DFT results

formula  space group  case  observed  theory  remark  average volume per atom [Å3/atom]
SnZrBr6  R-3  -  -  HSE06  -  33.7
MgScCu2  Fm-3m  -  -  OFR2  -  15.7
Lu2ScSn3O6  C2/m  -  -  MACE-MPA-0 (machine-learned potential)  -  16.2
KInCl4  I-4  -  -  r2SCAN  doubtful  32.5
Zr3TaSi4  Pm  -  -  HSE06  -  16.8
Sr2Pd3Ge  R-3m  -  -  vdW-DF-cx  -  20.0
CuAu-ordered In0.5Ga0.5P  P-4m2  uniaxial strain ∥ [001]: +1%  -  PBEsol  -  22.7
InGaAlBSb4  P222  -  -  PBEsol  -  27.1
VNb2  Cmmm  -  -  PBEsol  -  16.1
ZrHf2Ru3  P4/mmm  -  -  r2SCAN  -  17.0
Ca10CuAg  I4/mmm  -1.2% (110) biaxial strain  -  HSE06  -  36.6
AgAlS2 (silver aluminum disulfide)  P3m1  +0.5% (10-10) biaxial strain  unstrained AgAlS2 (P3m1): volume = 18.14 Å³/atom (diffraction)  r2SCAN+D3(BJ)  -  18.1
LiY4Zn2Al  R-3m  -  -  HSE06  -  23.8
Hf2InN  R3m  -  -  HSE06  -  16.8
InSe  C2/m  -  -  r2SCAN+rVV10  -  29.2
NbAs (niobium monoarsenide)  I41md  -  volume = 17.39 Å³/atom (diffraction)  CHGNet 0.3.0 (machine-learned potential)  -  17.9
Cu3BiS4  I-42m  -  -  r2SCAN+SOC  -  20.2
Tl2SbBi  I-42d  -  -  LDA  -  36.8
As4Se3 (tetraarsenic triselenide)  R-3m  at 3 GPa  -  HSE06+D3(BJ)  -  20.1
LuAsSSe3  P1  -  -  AM05  -  23.7
Ir6Zn3ZrAl2  Immm  -  -  PET-OMat-S (machine-learned potential)  -  14.5
ε-dititanium nitride  -  uniaxial strain ∥ [110]: +0.75%  unstrained Ti2N (P42/mnm): volume = 12.37 Å³/atom (diffraction)  PBEsol  -  12.1
PtCu3  Cmmm  -  -  OFR2  -  12.5
ordered Lu2In0.5Ga0.5N3  P2/m  -  -  PBEsol  -  12.4